{"formula": "CuAgZnSiSTe3", "sg": "P1, #1", "xc": "PBEsol0", "computed VBM–CBM gap [eV]": 1.7}
{"formula": "MgY2ScO", "sg": "P4/mmm, #123", "xc": "SCAN+rVV10", "computed VBM–CBM gap [eV]": 0.0}
{"formula": "TaIrGe", "sg": "F-43m", "xc": "DFT-HSE06", "computed VBM–CBM gap [eV]": 1.6, "lab value": "band gap 1.64 eV (cubic half-Heusler (LiAlSi-type), ceramic, 300 K, UV-vis diffuse reflectance)"}
{"formula": "PbMg3SeTe3", "sg": "P3m1, #156", "xc": "DFT-HSE06", "computed VBM–CBM gap [eV]": 2.0}
{"formula": "ScHf2B6", "sg": "P6/mmm", "xc": "HSE12s", "computed VBM–CBM gap [eV]": 0.0}
{"formula": "YGe2", "sg": "P21/m, #11", "xc": "vdW-DF3-opt1", "computed VBM–CBM gap [eV]": 0.0, "lab value": "YGe2 (phase not stated): band gap 0 eV (a metal, no gap)"}
{"formula": "1T-HfS2", "sg": "P-3m1", "xc": "evGW0@r²SCAN", "computed VBM–CBM gap [eV]": 2.2, "lab value": "band gap 2.0 eV (1T layered)"}
{"formula": "B3 calcium monotelluride", "xc": "DFT-HSE06", "computed VBM–CBM gap [eV]": 3.9, "lab value": "CaTe (Fm-3m): optical gap 4.1 eV"}
{"formula": "Nb2PtNi", "sg": "Cmmm, #65", "xc": "DFT-PBEsol", "computed VBM–CBM gap [eV]": 0.0}
{"formula": "CoTi", "sg": "P4/mmm, #123", "case": "fixed CoMn cell", "xc": "DFT (LDA)", "computed VBM–CBM gap [eV]": 0.0, "lab value": "unstrained CoTi (Pm-3m): band gap 0 eV (a metal, no gap)"}
{"formula": "TiGeO4", "sg": "I-4m2", "case": "+2.4% biaxial strain in the (001) plane", "xc": "GW (G0W0@PBE)", "computed VBM–CBM gap [eV]": 4.2}
{"formula": "pseudowollastonite-type strontium metasilicate", "xc": "evGW@r²SCAN", "computed VBM–CBM gap [eV]": 7.9}
{"formula": "CsRbTe", "sg": "P4/nmm, #129", "case": "biaxially strained by -3% in the (001) plane", "xc": "WC", "computed VBM–CBM gap [eV]": 1.9}
{"formula": "AgCu2Al2", "sg": "Cm, #8", "xc": "r²SCAN+rVV10+SOC", "computed VBM–CBM gap [eV]": 0.0}
{"formula": "GeSiC2", "sg": "R3m, #160", "xc": "DFT-HSE06", "computed VBM–CBM gap [eV]": 1.1}
{"formula": "Hg2Zn3S2Se3", "sg": "R3m", "xc": "DFT-r2SCAN", "computed VBM–CBM gap [eV]": 0.2}
{"formula": "Ba2ScTaO6", "sg": "P4/mmm, #123", "xc": "DFT-PBEsol", "computed VBM–CBM gap [eV]": 2.9, "lab value": "Ba2ScTaO6 (Fm-3m): band gap 4.66 eV (powder, diffuse reflectance)"}
{"formula": "Ta3AlC2", "sg": "P63/mmc", "case": "+1.5% uniaxial strain along [1-100]", "xc": "DFT-PBEsol", "computed VBM–CBM gap [eV]": 0.0}
{"formula": "Ag2Pd2Al3", "sg": "Imm2, #44", "xc": "DFT-PBEsol", "computed VBM–CBM gap [eV]": 0.0}
{"formula": "Hg4LaCd", "sg": "P4/mmm, #123", "case": "fixed Mg4LaCd cell", "xc": "DFT-HSE06", "computed VBM–CBM gap [eV]": 0.0}
{"formula": "CdSnSb2", "sg": "I-42d, #122", "case": "ε_biax = +2.4% in the (100) plane, all other strains zero", "xc": "DFT-PBEsol", "computed VBM–CBM gap [eV]": 0.0}
{"formula": "MgZr3", "sg": "Fmmm", "xc": "HSE12s", "computed VBM–CBM gap [eV]": 0.0}
{"formula": "zinc-blende magnesium telluride", "case": "biaxially strained by +2.4% in the (001) plane", "xc": "DFT (LDA)", "computed VBM–CBM gap [eV]": 2.2, "lab value": "unstrained MgTe (zincblende, F-43m): band gap 3.4 eV (direct, low temperature)"}
{"formula": "Ca3MgPAsI2", "sg": "Pm, #6", "xc": "DSH", "computed VBM–CBM gap [eV]": 2.6}